DFT results

Within GGA-PBEsol, AlB2P3 [P3m1] (at 2.5 GPa) is found to have a near-Fermi-level density of states (DOS, window half-width ≈ 0.4 eV) of 0.132 states/eV per atom.
Within rev-vdW-DF2, ScGa₃Se₄Te₂ [C2] is found to have a near-Fermi-level density of states (DOS, window half-width ≈ 0.4 eV) of 0.518 states/eV per atom.
Within HSEsol, Ni₄Au [C2/m] is found to have a near-Fermi-level density of states (DOS, window half-width ≈ 0.4 eV) of 0.304 states/eV per atom, an electron spin polarization in an energy window around E_F of -33.78 % and a largest on-site spin moment of 1.102 μ_B.
Within r2SCAN meta-GGA, La₃PbO₂ [Fmmm] is found to have a near-Fermi-level density of states (DOS, window half-width ≈ 0.4 eV) of 0.413 states/eV per atom and a max. Γ phonon freq. (computed cell) of 365.7 1/cm.
Within GGA-PBEsol, Mg₃ZnSi₂ [Pn3̄m] is found to have a near-Fermi-level density of states (DOS, window half-width ≈ 0.4 eV) of 0.177 states/eV per atom, a G_H of 38.07 GPa, a VRH-averaged elastic modulus E of 94.20 GPa, a max. Γ phonon freq. (computed cell) of 346.3 1/cm, a formation energy referenced to the Fm3̄m phases of Mg₂Si and Zn₂Si of 22.44 meV atom⁻¹ and a ν_H of 0.237.
Within r2SCAN meta-GGA, NbRu₂Fe [I4/mmm] (remark: doubtful: the average over energy may be far from the value at the Fermi level itself, and can even change the other way) is found to have a near-Fermi-level density of states (DOS, window half-width ≈ 0.4 eV) of 0.413 states/eV per atom.
Sr₂CuPdAl₆ [Amm2] was studied in r2SCAN meta-GGA, where its near-Fermi-level density of states (DOS, window half-width ≈ 0.4 eV) equals 0.383 states/eV per atom, its max. Γ phonon freq. (computed cell) equals 312.9 1/cm and its formation energy referenced to the I4mm phases of SrPdAl₃ and SrCuAl₃ equals -1.093 meV atom⁻¹.
W2Sn2SSe7 [P3m1] was studied in LAK, where its near-Fermi-level density of states (DOS, window half-width ≈ 0.4 eV) equals 0.128 states/eV per atom.
Within WC, LuTi2Ga4 [I4/mmm] is found to have a near-Fermi-level density of states (DOS, window half-width ≈ 0.4 eV) of 0.793 states/eV per atom.
Within HSE06 hybrid DFT, Ag₂Au₂Sn [Cm] is found to have a near-Fermi-level density of states (DOS, window half-width ≈ 0.4 eV) of 0.236 states/eV per atom, a max. Γ phonon freq. (computed cell) of 131.4 1/cm and a formation energy referenced to the I4/m phases of Ag₄Sn and Au₄Sn of -36.55 meV atom⁻¹.
Experimentally, unstrained MnN (theta-MnN, tetragonally distorted NaCl type, I4/mmm) has an ordered moment of 3.3 μB (for Mn, 300 K, neutron powder diffraction). Within GGA-PBEsol, tetragonal manganese mononitride (ε_[110] = +3%, uniaxial) is found to have a near-Fermi-level density of states (DOS, window half-width ≈ 0.4 eV) of 0.516 states/eV per atom, a max. Γ phonon freq. (computed cell) of 532.6 1/cm, a largest on-site spin moment of 2.792 μ_B and a stress along the uniaxial loading direction (positive for tension) of 8.992 GPa.
Within PBEsol+SOC, GdYIr₃Ga [R3m] is found to have a near-Fermi-level density of states (DOS, window half-width ≈ 0.4 eV) of 0.683 states/eV per atom, a largest on-site spin moment of 6.747 μ_B and a largest single-atom μ_orb (magnitude) of 0.041 μ_B.
Within r2SCAN meta-GGA, Ta2WN3 [P-62c] is found to have a near-Fermi-level density of states (DOS, window half-width ≈ 0.4 eV) of 0.353 states/eV per atom.
Within rev-vdW-DF2, Sc₆TeS₁₂ [R3̄] is found to have a near-Fermi-level density of states (DOS, window half-width ≈ 0.4 eV) of 0.357 states/eV per atom.
RhCo₄ [I4/m] was studied in PBEsol+SOC, where its near-Fermi-level density of states (DOS, window half-width ≈ 0.4 eV) equals 1.318 states/eV per atom, its largest on-site spin moment equals 1.730 μ_B and its largest single-atom μ_orb (magnitude) equals 0.080 μ_B.
BaCu2Ga [C2/m] was studied in HISS (remark: doubtful), where its near-Fermi-level density of states (DOS, window half-width ≈ 0.4 eV) equals 0.474 states/eV per atom.
MgFePt₂ [P4/mmm] was studied in r2SCAN meta-GGA, where its near-Fermi-level density of states (DOS, window half-width ≈ 0.4 eV) equals 0.481 states/eV per atom, its electron spin polarization in an energy window around E_F equals -55.43 % and its largest on-site spin moment equals 3.387 μ_B.
Co₂Pt₈ZnCd [I4/mmm] (at p = 10 GPa) was studied in HSE06 hybrid DFT, where its near-Fermi-level density of states (DOS, window half-width ≈ 0.4 eV) equals 0.350 states/eV per atom, its electron spin polarization in an energy window around E_F equals -4.23 % and its largest on-site spin moment equals 2.411 μ_B.
Within SCAN, Pt₈B₃C [P422] (using the Fe₈B₃C cell parameters) is found to have a near-Fermi-level density of states (DOS, window half-width ≈ 0.4 eV) of 0.356 states/eV per atom.
Within WC, TiNb₂ [I4/mmm] is found to have a near-Fermi-level density of states (DOS, window half-width ≈ 0.4 eV) of 1.609 states/eV per atom.
Within r2SCAN+SOC, CdTlCl [P4/nmm] is found to have a near-Fermi-level density of states (DOS, window half-width ≈ 0.4 eV) of 0.120 states/eV per atom.
Within GGA-PBEsol, AlB2-type zirconium diboride is found to have a near-Fermi-level density of states (DOS, window half-width ≈ 0.4 eV) of 0.103 states/eV per atom, a Drude plasma energy ħω_p averaged over directions of 4.424 eV, a ħω_p,ab of 4.496 eV, an intraband plasma frequency ω_p (E ∥ c) of 4.276 eV, a bulk resistivity × MFP, directional mean of 23.05 10⁻¹⁶ Ω m² and a basal-plane ρλ of 22.24 10⁻¹⁶ Ω m².
Within HSEsol, Ta5W [Cmmm] is found to have a near-Fermi-level density of states (DOS, window half-width ≈ 0.4 eV) of 0.860 states/eV per atom and a max. Γ phonon freq. (computed cell) of 182.9 1/cm.
Mn3FeCo2Ni2 [C222] was studied in TASK, where its near-Fermi-level density of states (DOS, window half-width ≈ 0.4 eV) equals 0.669 states/eV per atom, its electron spin polarization in an energy window around E_F equals -59.87 % and its largest on-site spin moment equals 3.586 μ_B.